## lead iodide (PbI₂) [P4₂/mnm, tetragonal]
DFT (LDA) results
calculated band gap Eg: 1.82 eV
lab value: PbI2 (P-3m1): band gap 2.4 eV

## barium nickel tin telluride (BaNiSnTe₄) [I-4, tetragonal], +1.5% (001) biaxial strain
DFT-PBE results
unit cell dimension a: 9.235 Å
unit-cell parameter c: 5.377 Å
density ρ: 5.976 g/cc
mean NN distance: 2.764 Å
minimum first-shell coordination distance d_min of Ni: 2.575 Å
d_max from Ni to its first coordination shell: 2.688 Å

## gallium aluminum oxide (GaAlO₃) [R3c, rhombohedral]
DFT (LDA) results
remark: doubtful: it includes the strain energy of another functional's geometry
ΔE vs. R-3 order: -3.535 meV atom⁻¹

## Mg2Cd2CaZnO6 [Cm]
DFT-r2SCAN results
E_form: -2.09 eV/atom

## dhcp Al [P63/mmc], started as P63/mmc
DFT-PBE results
elastic Debye temperature θD: 443.3 K
lab value: Al (cubic, Fm-3m): Debye temperature 420 K

## Ir-Pd compound Ir₂Pd [I4/mmm, tetragonal]
SCAN results
D(E) averaged from about 0.2 eV below to about 0.2 eV above EF: 1.091 states/eV per atom

## molybdenum nitride (Mo₃N₂) [R-3m, rhombohedral]
DFT-PBE results
D(E) averaged from about 0.2 eV below to about 0.2 eV above EF: 0.724 states/eV per atom

## cobalt nickel silicide (CoNiSi₄) [P4/mmm, tetragonal]
revTPSS results
D(E) averaged from about 0.2 eV below to about 0.2 eV above EF: 0.184 states/eV per atom

## lithium indium sulfide (LiInS₂) [P3m1, trigonal]
DFT-PBE results
volume per atom: 24.2 Å³/atom
lab value: LiInS2 (Pna21): volume 22.43 Å³/atom (diffraction)

## tantalum tungsten nitride (TaWN₂) [Pmm2, orthorhombic]
DFT-r2SCAN results
volume per atom: 10.5 Å³/atom

## Sn₄SiC₃ [P3m1, trigonal]
DFT-PBEsol results
volume per atom: 17.3 Å³/atom

## zirconium tantalum niobium nitride (ZrTaNb₄N₆) [P3m1, trigonal], -0.75% (0001) biaxial strain
PET-MAD-S 1.6 (machine-learned potential) results
volume per atom: 10.7 Å³/atom